compound  symmetry  case  theory  remark  result  lab value
KAlNb2O6  P4/mmm  -  DFT (PBE)  -  density 4.437 g/cm³; mean distance to the nearest neighbour 2.177 Å; lattice constant a 4.020 Å; lattice constant c 8.056 Å; mean distance from the Al site to its 12 nearest neighbours 2.837 Å  -
elpasolite CLLC  -  -  DFT (PBEsol)  -  lowest optical phonon at the zone centre (negative if imaginary) 15.43 cm⁻¹  -
NbZrSr2O6  P4/mmm, No. 123  fixed Sr2ZrVO6 cell  DFT (PBE)  -  density of states at the Fermi level 0.227 states/eV per atom  -
Ti2TaHfSi4  Pmmm, No. 47  at p = 3 GPa  DFT (PBEsol)  -  lattice constant a 3.599 Å; lattice constant b 4.383 Å; lattice constant c 7.558 Å; density 7.904 g/cm³; mean distance to the nearest neighbour 2.596 Å; shortest distance from Ta to its first shell of neighbours 2.610 Å  -
calcium nitride chloride (Ca2NCl)  P-3m1, No. 164  -  GW (G0W0@PBE)  -  calculated smallest direct gap 3.374 eV  -
VWCO  R3m  -  DFT (PBE)  -  formation energy -0.69 eV per atom  -
wurtzite gallium phosphide  -  (0001) plane strained biaxially by +1.5%, remaining dimensions unchanged  DFT (PBEsol)  doubtful  mean electronic relative permittivity 10.58; long-wavelength refractive index (mean over directions) 3.253  unstrained GaP (F-43m): refractive index 3.2 (optical region); unstrained GaP (zincblende, F-43m): electronic permittivity 9 (298 K)
K2PtH6  Fm-3m  -1.2% biaxial strain in the (110) plane  DFT (PBE)  -  energy relative to the unstrained cell 0.932 meV/atom; mean in-plane stress, positive in tension -0.397 GPa  -
Pt6FeMn  P4/mmm, No. 123  +1.5% strain along [110], no Poisson relaxation  DFT (PBEsol)  -  density of states within about 0.2 eV of the Fermi level 0.830 states/eV per atom; spin polarisation near the Fermi level -5.12 %; largest spin moment on one atom 3.743 μB; energy relative to the unstrained cell 3.798 meV/atom; uniaxial stress, positive in tension 5.666 GPa  -
TaNbP2  C2  -  AM05  -  calculated band gap 0.00 eV  -
ZrHfNi4Si4  Cmmm, No. 65  +1% axial strain in the [010] direction  DFT (PBEsol)  -  volume 13.4 Å³ per atom  -
ZnLa  Pm-3m, No. 221  -  DFT (LDA)  -  volume 24.1 Å³ per atom  volume 26.37 Å³/atom (diffraction)
HfAg  P4/nmm  -  MACE-MPA-0 (machine-learned potential)  -  volume 19.4 Å³ per atom  -
δ-tungsten mononitride  -  ε_biax = +1.5% in the (0001) plane  DFT (PBEsol)  without LO-TO splitting  highest zone-center phonon 477 cm⁻¹  -
Pd2CoTi3Ge3  Amm2, No. 38  -  DFT (r2SCAN)  -  density of states within about 0.2 eV of the Fermi level 0.702 states/eV per atom  -
Al6GaN7  R3m, No. 160  ε_biax = +1.5% in the (0001) plane  DFT (PBEsol)  -  electron effective mass 0.38 electron masses  -
WNb3C2  Cm, No. 8  -0.5% axial strain in the [001] direction  SCAN  -  density of states within about 0.2 eV of the Fermi level 0.400 states/eV per atom  -
Zn3CdSeTe3  P3m1, No. 156  -  HSE06@PBE  -  calculated smallest direct gap 1.002 eV  -
Ba3ZrSn2O9  Cmmm  -  DFT (PBEsol)  doubtful: it includes the strain energy of another functional's geometry  formation energy -2.66 eV per atom  -
Sr2CuCoO6  P4/mmm  -1% uniaxial strain along [100]  SevenNet-0 (machine-learned potential)  -  volume 11.7 Å³ per atom  -
WTaCN  Cm, No. 8  -  PET-MAD-S 1.6 (machine-learned potential)  -  formation energy -0.65 eV per atom  -
Sn3GeO8  C2/m  -1.5% uniaxial strain along [100]  rigid-ion Morse (force field)  -  volume 11.2 Å³ per atom  -
NbPb2ScO6  Amm2, No. 38  ε_biax = +2% in the (001) plane  DFT (PBEsol)  doubtful  shortest distance from Pb to its first shell of neighbours 2.369 Å  -
Zn4CdSTe4  Imm2, No. 44  -  PBE+D3(BJ)  doubtful: it includes the strain energy of another functional's geometry  formation energy -0.44 eV per atom  -
hcp lithium  P63/mmc, No. 194  +1% axial strain in the [11-20] direction  optB88-vdW  -  lowest optical phonon at the zone centre (negative if imaginary) 130.2 cm⁻¹  -
Re2S3Te  P3m1, No. 156  -  DFT (LDA)  -  density of states within about 0.2 eV of the Fermi level 0.808 states/eV per atom; largest spin moment on one atom 0.000 μB  -
titanium orthosilicate (TiSiO4)  F-43m, No. 216  ε_biax = +0.75% in the (001) plane  DFT (PBE)  -  energy relative to the unstrained cell 0.564 meV/atom; mean in-plane stress, positive in tension 0.634 GPa  -
alpha-cristobalite silica  -  +1.5% [110]/[001] shear strain  r²SCANh  -  calculated smallest direct gap 7.141 eV  unstrained SiO2 (P42/mnm): optical gap 8.75 eV (single crystal, 290 K, optical absorption threshold)
Cd3V4Nd3  I-4, No. 82  -  DFT (PBE)  -  formation energy 0.29 eV per atom  -
GeSiO4  Cmmm, No. 65  +2% axial strain in the [100] direction  DFT (PBEsol)  -  electron effective mass 0.32 electron masses  -
InGaAlN3  Cm  -1.5% biaxial strain in the (001) plane  DFT (PBEsol)  -  energy relative to the unstrained cell 5.514 meV/atom; mean in-plane stress, positive in tension -4.736 GPa  -
GeBiSbSe4  I-4m2, No. 119  -  PET-OMat-S (machine-learned potential)  -  volume 27.8 Å³ per atom  -